[rev-vdW-DF2] ZnGe2O3 in P4/nmm, #129: calculated energy gap = 0.00 eV
[r²SCAN+rVV10] LaInPb in I4_1md, #109: calculated energy gap = 0.00 eV
[HSEsol] SnPbSe2 in R-3m, #166 (remark: doubtful: the step to a band edge, which was taken from another method's bands, may not hold here): calculated energy gap = 0.00 eV
[PBEsol] Cd2SSe in R-3m, #166, (0001) biaxial strain, ε = +1.6%: calculated energy gap = 0.00 eV
[BLYP] Y2BiSbO7 in Imma, #74: calculated energy gap = 2.74 eV
[PBEsol] WMoN2 in Pmm2, #25, +1.5% shear, axes [001] and [100]: calculated energy gap = 0.00 eV
[LAK] NaLaHfPbO6 in F-43m, #216: calculated energy gap = 3.55 eV
[rSCAN] romarchite (SnO), (001) biaxial strain, ε = +0.8%: calculated energy gap = 0.23 eV; vs experiment: unstrained SnO (P4/nmm): band gap = 0.7 eV
[MS2] YScO3 in P63/mmc: calculated energy gap = 3.54 eV; vs experiment: YScO3 (phase not stated): band gap = 5.8 eV (film, co-sputtered on Ge)
[PBEsol] In4Ga2P3Sb3 in Cm, +1.6% biaxial strain in the (001) plane: calculated energy gap = 0.00 eV
[r2SCAN] elpasolite Cs2LiYCl6 in Fm-3m, -1% uniaxial strain along [110]: calculated energy gap = 5.43 eV; vs experiment: unstrained Cs2LiYCl6 (Fm-3m): band gap = 7.5 eV (estimate from optical spectroscopy)
[AM05] Cd4SeTe3 in Cm, #8: calculated energy gap = 0.62 eV